Calculated properties

## Ti₅In₄Ga (#123), (1 1 0) surface, 8.3 Å thick layer
PBEsol results
density of states within about 0.2 eV of the Fermi level: 1.177 states/eV per atom

## CsCo₂Se₂ (#139)
PBEsol results
density of states within about 0.4 eV of the Fermi level: 0.852 states/eV per atom
spin polarisation near the Fermi level: 24.98 %
largest spin moment on one atom: 0.783 μB
measured: ordered moment = 0.52 μB (single crystal, for Co, SQUID-VSM magnetisation)